Simulation summary

compound, space group, system, method, remark, result, measured
stannite CuZn2GaSe4, #121, -, DFT (PBEsol), without LO-TO splitting, ω_max(Γ) 241 cm⁻¹, -
TiSnTaS6, P3m1, -, PBEsol+SOC, -, average DOS within approximately ±0.2 eV of the Fermi level 0.312 states/eV per atom, -
LaGaSi2, #164, at the lattice parameters of LaAlSi2, PET-MAD-S 1.6 (machine-learned potential), without LO-TO splitting, ω_max(Γ) 360 cm⁻¹, -
Mg4Pt3AuGa2, #5, -, DFT (r2SCAN), -, V/N 17.7 Å³/atom, -
Na2ZrO3, Cmmm, -, MACE-MPA-0 (machine-learned potential), without LO-TO splitting, ω_max(Γ) 545 cm⁻¹, -
scandium arsenate, #65, -, vdW-DF3-opt2, -, V/N 10.9 Å³/atom, -
Ca4MgTe5, #71, +1% biaxial strain parallel to (001), DFT (LDA), -, strain energy 1.673 meV atom⁻¹; mean in-plane stress σ_∥ (positive = tensile) 0.897 GPa, -
ordered Mg0.25Cd0.75Te, #38, -, SCAN+rVV10, -, formation energy -0.57 eV/atom, -
zinc-blende aluminum nitride, -, -, evGW0@r2SCAN, -, calculated minimum direct energy gap 6.412 eV, "AlN (F-43m): smallest direct gap 5.93 eV (film, spectroscopic ellipsometry)"
NbIr2Ga, #139, -, DFT (PBEsol), -, formation energy -0.54 eV/atom, -
PbSn2ZnSe3S, #8, -, DFT (r2SCAN), -, ρ_calc 5.750 g/cc; average nearest-neighbor distance 2.576 angstrom; length of lattice vector a 16.09 angstrom; cell length b 4.081 angstrom; lattice parameter c 7.139 angstrom; β angle of the conventional unit cell 106.2 deg, -
TaRuNiCu, #119, -, DFT (PBEsol), -, ρ(300 K) 18.7 μΩ cm, -
Mo2N, P63/mmc, -, DFT (PBEsol), -, wavenumber of the lowest-lying optical phonon at the Brillouin zone centre (negative if imaginary) 49.02 cm⁻¹, -
SnTe, Cmcm, -, r2SCAN+rVV10, -, average DOS within approximately ±0.2 eV of the Fermi level 0.145 states/eV per atom, -
InGa2Al2As5, #119, under uniaxial strain of -3% in the [110] direction, hybrid DFT (HSE06), -, calculated energy band gap 1.38 eV, -
ordered In0.5Ga0.5N, #156, under uniaxial strain of -1% in the [0001] direction, evGW@r2SCAN, -, calculated energy band gap 1.47 eV, "In0.5Ga0.5N (alloy, wurtzite, P63mc): band gap 1.75 eV (film, 295 K, optical absorption)"
VRh, #63, -, r2SCAN+SOC, -, average DOS within approximately ±0.4 eV of the Fermi level 0.875 states/eV per atom, -
B3 magnesium telluride, -, +0.8% biaxial strain parallel to (001), PET-OMat-S (machine-learned potential), -, strain energy 0.325 meV atom⁻¹; mean in-plane stress σ_∥ (positive = tensile) 0.190 GPa, -
MgWPd6, P4/mmm, -, PET-OMAD-S (machine-learned potential), -, wavenumber of the lowest-lying optical phonon at the Brillouin zone centre (negative if imaginary) 109.7 cm⁻¹, -
Mo3Al, Cmcm, -, DFT (r2SCAN), -, ρ_calc 8.520 g/cc; average nearest-neighbor distance 2.682 angstrom; length of lattice vector a 6.184 angstrom; cell length b 8.845 angstrom; lattice parameter c 4.487 angstrom; mean bond length between the Mo site and its 14 nearest neighbours 2.893 angstrom, Mo3Al (Pm-3n): density 8.619 g/cm³ (X-ray)
BaSrCa2S8, #3, -, MACE-MPA-0 (machine-learned potential), -, VRH shear modulus G 12.66 GPa; Young's modulus (Voigt–Reuss–Hill average) 34.41 GPa; highest zone-center phonon frequency of the computed cell 466.0 cm⁻¹; ΔH_mix relative to SrCaS4 (P2/c) and BaCaS4 (P2/c) 4.706 meV atom⁻¹; ν_H 0.359; longitudinal wave speed c_L in a polycrystal 4.384 km s⁻¹, -
Ca2AuN, #166, -, DFT (r2SCAN), -, formation energy -0.92 eV/atom, -
ordered W0.25Mo0.75, #71, -, r2SCAN+SOC, -, V/N 15.7 Å³/atom, -
Ba2Cd3Ag, R-3m, -, N12, -, average DOS within approximately ±0.2 eV of the Fermi level 0.868 states/eV per atom, -